Calculated properties

At the PBE level, an Al₂AsSb(11-20) slab (P3m1, trigonal) (t_film = 8.4 Å) shows an E_vac − E_CBM of 3.9 eV.

At the PBEsol level, an ilmenite CdO₃Sn(0001) slab (t_film = 15.0 Å) shows an E_vac − E_CBM of 5.0 eV.

At the PBEsol level, a Nb₂O₅(010) slab (Pmmn, orthorhombic) (t_film = 6.4 Å) shows an E_vac − E_CBM of 4.0 eV. In the lab, Nb2O5 (phase not stated) shows an electron affinity of 4.33 eV.

According to LDA, the (001) surface of CdSbS2Cl (Pnma) (19.2 Å film) has an E_vac − E_CBM of 4.7 eV.

According to PBE, a GaInN₂(11-20) slab (P3m1, trigonal) (t_film = 6.8 Å) has an E_vac − E_CBM of 4.6 eV.

According to r2SCAN+D3(BJ), a 2D sheet of Pt₄S₇Se (P3m1, trigonal) (1L nanosheet) (remark: doubtful) has an E_vac − E_CBM of 4.7 eV.

According to HSE06, a 2D sheet of BiSbSeTe₂ has an E_vac − E_CBM of 4.4 eV.

At the PBEsol level, an O₂Ti-B(100) slab (t_film = 11.6 Å) shows an E_vac − E_CBM of 4.4 eV. In the lab, O2Ti (phase not stated) shows an electron affinity of 4 eV.

At the r²SCAN level, an alpha-quartz O₂Si(0001) slab (t_film = 9.1 Å) shows an E_vac − E_CBM of 4.3 eV. Measurements on O2Si (phase not stated) find an electron affinity of 0.9 eV.

According to PBEsol, a monoclinic O₄WZn(010) slab (t_film = 11.6 Å) has an E_vac − E_CBM of 4.4 eV.

According to PBE, a 2D sheet of rhombohedral GeSe (2-layer stack) (remark: doubtful) has an E_vac − E_CBM of 4.5 eV. In experiments on GeSe (Pnma), the electron affinity is 4.27 eV (ionisation energy less the band gap).

According to PBE, a GaInPSb(11-20) slab (P3m1, trigonal) (t_film = 6.3 Å) has an E_vac − E_CBM of 4.6 eV.